First-principles data

metacinnabar (HgS), (110) facet, 16.7 Å thick film by vdW-DF-cx (remark: doubtful: it includes the strain energy of another functional's geometry) → surface energy 0.3 J/m²
Se1 Zn1, slab model of the (110) surface, ~12 Å thick by hybrid DFT (HSE06) → ionization potential (IP) 6.3 eV
Na3P [Immm] by DFT (PBEsol) → mean atomic volume 21 Å³ per atom [lab value: Na3P (P63/mmc): volume 23.32 Å³/atom (165 K, diffraction)]
karrooite (MgTi2O5) [Cmcm], (001) facet, 5.1 Å thick film by PET-OMAD-S (machine-learned potential) → surface energy 1.4 J/m²
orthorhombic As1 Ga4 N1 P2 [Ima2] by MACE-MPA-0 (machine-learned potential) → E_f -0.3 eV atom⁻¹
tetragonal B4 Y1 [P4/mbm], point defect Vac_B^{0} (site 1 of 3), yttrium-rich, 40 atoms/cell by DFT (PBE) → formation energy 2.0 eV
monoclinic As1 S2 Sb2(110) surface [C2/m], 11.0 Å thick film by DFT (PBEsol) → ionization potential (IP) 5.1 eV
PbSnTe2 [P4/mmm] by DFT (PBEsol) → theoretical energy gap between occupied and unoccupied states 0.036 eV
orthorhombic C3 Si1 [Imm2] by Tersoff (force field) → mean atomic volume 8 Å³ per atom
orthorhombic ordered Sn0.5Si0.5O2(010) surface [Cmmm], 9.6 Å thick film by DFT-LDA → CBM depth below vacuum 5.8 eV
orthorhombic Mo2 Nb1(010) surface [Fmmm], 9.0 Å thick film by DFT (PBEsol) → workfunction 4.5 eV
β-Si3N4(0001) surface, 7.3 Å thick film by hybrid DFT (HSE06) → ionization potential (IP) 6.6 eV
orthorhombic Al3 Mg1 [Cmmm], point defect Vac_Al^{0} (next to 10 Al and 2 Mg), cell size N_atoms = 32 by DFT (PBEsol) (remark: doubtful) → electronic density of states near the Fermi level (within about 0.4 eV) 0.385 states/eV per atom
monoclinic ordered Cd0.8Hg0.2S0.2Se0.8 [Cm] by PET-OMAD-S (machine-learned potential) → mean atomic volume 28 Å³ per atom
NbSiAs [P4/nmm], In substituting for Si, 1 in 8 by DFT (PBEsol) → electronic density of states near the Fermi level (within about 0.4 eV) 0.262 states/eV per atom
WMn [Cmmm], (010) surface, 6.4 Å film by PET-OMat-S (machine-learned potential) → surface energy 2.8 J/m²
Cd5HgS6 [P3m1], Sb substituting for S (site 1 of 6), 1 in 18 by PET-OMat-S (machine-learned potential) → substitution energy E_sub 2.4 eV
tetragonal Al7 Si1 [P4/mmm] by DFT (PBEsol) → lattice constant a 5.741 angstrom, lattice parameter c 3.860 angstrom
C54 TiSi2 [Fddd], point defect Sn_Si, doped with 6.25% tin and biaxially strained by -3% in the (010) plane by DFT (PBE) → lattice constant a 4.663 angstrom, lattice parameter b 8.302 angstrom, lattice parameter c 8.440 angstrom, average distance from the dopant site to its 10 nearest neighbors 2.725 angstrom, atomic volume change ΔΩ/Ω0 1.497 %
orthorhombic C1 N1 Ta1 W1 [Pmm2], point defect O_N, with 25% oxygen and -2% equibiaxial strain parallel to (001) in the ordered crystal's frame by DFT (PBEsol) → electronic density of states near the Fermi level (within about 0.4 eV) 0.124 states/eV per atom
Sc4InAlN6 [Cm], Cd substituting for Sc (site 4 of 4), 25% Cd by DFT (PBEsol) → lattice constant a 16.52 angstrom, lattice parameter b 3.193 angstrom, lattice parameter c 5.388 angstrom, average distance from the dopant site to its 6 nearest neighbors 2.340 angstrom, atomic volume change ΔΩ/Ω0 2.710 %
HfNbC2 [R-3m], neutral O interstitial, 28-atom cell, from the pure elements by DFT-LDA (remark: doubtful: it includes the strain energy of another functional's geometry) → formation energy 0.2 eV
BiSbS3, neutral Sb-on-S antisite (next to 1 Bi and 2 Sb) in a sheet, 20-atom cell by DFT (PBE) → theoretical largest eigenvalue gap in the neighborhood of the Fermi level 0.653 eV, theoretical energy gap between occupied and unoccupied states 0.000 eV
tetragonal Ba1 O6 Pb1 Ti2 [I4mm], point defect N_O (next to 2 Ti), 1 in every 24 substituted by hybrid DFT (HSE06) → theoretical energy gap between occupied and unoccupied states 1.773 eV, M_tot per cell 1 μ_B, highest spin magnetic moment among all atomic sites 0.607 μ_B
zinc-blende GaSb [F-43m], (110) surface, 17.6 Å film by PBE+rVV10L → ionization potential (IP) 4.5 eV [lab value: ionisation energy 4.76 eV (single crystal, (110) face, photoelectric threshold)]
Pt2Mo-type VNi2, point defect Pt_Ni, doped with 25% platinum by DFT-LDA → lattice constant a 2.525 angstrom, lattice parameter b 3.581 angstrom, lattice parameter c 7.653 angstrom, average distance from the dopant site to its 12 nearest neighbors 2.543 angstrom, atomic volume change ΔΩ/Ω0 8.338 %
S2 W1, isolated sheet by HSEsol → CBM depth below vacuum 3.7 eV
rock-salt ScBi [Fm-3m] by DFT (PBEsol) → electronic density of states near the Fermi level (within about 0.2 eV) 0.197 states/eV per atom, average Fermi velocity 6.487 10⁵ m/s
tetragonal Hf1 N3 Nb1 Zr1(110) surface [I4mm], 4.5 Å thick film by DFT (PBEsol) → surface energy 1.6 J/m²
monoclinic Ge1 N4 Si2 [Pm], point defect Vac_Ge^{0} (site 1 of 2), cell size N_atoms = 28 by DFT (PBEsol) → avg. 1NN radial relaxation around the defect (+ outward, − inward) 0.002 angstrom, max. displacement of host atoms 0.208 angstrom
zinc-blende GaP by DFT (r2SCAN) (remark: doubtful: it includes the strain energy of another functional's geometry) → E_f -0.5 eV atom⁻¹ [lab value: formation enthalpy -100.4 kJ/mol (zincblende, 298.15 K)]
hcp Cu(0001) surface, 12.5 Å thick film by DFT-LDA → electronic density of states near the Fermi level (within about 0.2 eV) 0.313 states/eV per atom